Simulation summary

DFT (r2SCAN) run on Pd2GeSi (Pmc21), on the lattice of Ni2GeSi finished: density of states within about 0.2 eV of the Fermi energy = 0.175 states/eV per atom
LMBJ run on chalcopyrite cadmium silicon phosphide, +3.6% axial strain in the [110] direction finished: calculated E_g^dir = 1.809 eV [measured: unstrained CdSiP2 (chalcopyrite, I-42d): smallest direct gap = 2.65 eV (293 K, thermoreflectance)]
DFT (r2SCAN) run on monoclinic Ca9Te2Se (#12) finished: density of states within about 0.4 eV of the Fermi energy = 0.683 states/eV per atom
PET-OMat-S (machine-learned potential) run on rhombohedral ScGa2Al2N5 (#160), +1% equibiaxial strain in (0001), other strain components zero (remark: without LO-TO splitting) finished: ω_max(Γ) = 746 cm-1
BEEF-vdW run on tetragonal Hf3VC4 (#139), lattice fixed to that of Hf3TaC4 finished: density of states within about 0.2 eV of the Fermi energy = 0.392 states/eV per atom
SevenNet-0+D3(BJ) (machine-learned potential) run on laitakarite (Bi4Se3) (R-3m) finished: minimum optical phonon frequency ω_min at the Γ point (imaginary modes negative) = 30.18 cm-1
optB88-vdW+U run on Ba2SrMn2O8 (R-3m) finished: magnetization M = 0.31 μB/atom
DFT (r2SCAN) run on Ti2Pt3Ga (P4/mmm) finished: formation energy per atom = -0.83 eV atom⁻¹
DFT (PBEsol) run on baddeleyite-type TiO2 (P21/c), +4.5% shear strain between [100] and [010] finished: minimum optical phonon frequency ω_min at the Γ point (imaginary modes negative) = 129.6 cm-1, average electronic part of the relative permittivity = 7.621, long-wavelength refractive index n_∞ averaged over polarisation directions = 2.761 [measured: unstrained TiO2 (anatase, I41/amd): refractive index = 2.524 (at 589 nm, mean of principal indices); unstrained TiO2 (rutile, P42/mnm): electronic permittivity = 7]
DFT (r2SCAN) run on tetragonal TaNb2C3 (#129) finished: formation energy per atom = -0.71 eV atom⁻¹
DFT (PBEsol) run on tetragonal Mg3Y2Sc (#123) finished: average volume per atom = 25.3 Å3/atom
optB88-vdW run on zircon-type scandium vanadate finished: average volume per atom = 11.9 Å3/atom [measured: volume = 11.79 Å³/atom (296 K, diffraction)]
HSEsol run on orthorhombic SrCaPt2Ga (#44), -1% equibiaxial strain in (010) finished: average volume per atom = 21.6 Å3/atom
hybrid DFT (HSE06) run on monoclinic Na2TlInBr4 (#10), +1.5% axial strain in the [100] direction finished: calculated E_g^dir = 3.390 eV, energy difference ΔE with respect to the unstrained lattice = 0.357 meV atom⁻¹, longitudinal stress in uniaxial tension (+) or compression (−) = 0.238 GPa
DFT (r2SCAN) run on orthorhombic V4NiGa (#65), lattice fixed to that of V4AuGa finished: density of states within about 0.2 eV of the Fermi energy = 1.580 states/eV per atom, direction-averaged Drude plasma frequency = 3.243 eV, orientationally averaged ρλ figure of merit = 9.614 10⁻¹⁶ Ω m²
SevenNet-l3i5 (machine-learned potential) run on cubic perovskite YAlO3 (Pm-3m) finished: minimum optical phonon frequency ω_min at the Γ point (imaginary modes negative) = -87.77 cm-1
LC-ωPBE run on trigonal Cd3HgZn2S6 (#156) finished: calculated VBM–CBM gap = 6.73 eV
rVV10 run on CdSn (Pm-3m) (remark: doubtful) finished: Fermi-surface average of v_F = 12.14 10⁵ m/s
optPBE-vdW run on orthorhombic Mo4Ir3Pt (#35) finished: density of states within about 0.2 eV of the Fermi energy = 0.598 states/eV per atom
DFT (r2SCAN) run on hexagonal ScPdGa (#187) finished: minimum optical phonon frequency ω_min at the Γ point (imaginary modes negative) = 105.8 cm-1
PBEsol+D3 run on tetragonal Sb3O4Br (#123) finished: bulk modulus = 84 GPa
DFT (PBEsol) run on cubic H4PF (#215) (remark: doubtful: two programs disagree under PBEsol) finished: static ε_r = 86.0
DFT (PBEsol) run on monoclinic Rb3Ag2AuCl6 (#12) (remark: doubtful) finished: hole effective mass m_h* harmonically averaged over directions = 3.110 m₀
r2SCAN+rVV10 run on trigonal Mo3ZrSe8 (#164), lattice fixed to that of Hf3ZrSe8 finished: magnetization M = 0.50 μB/atom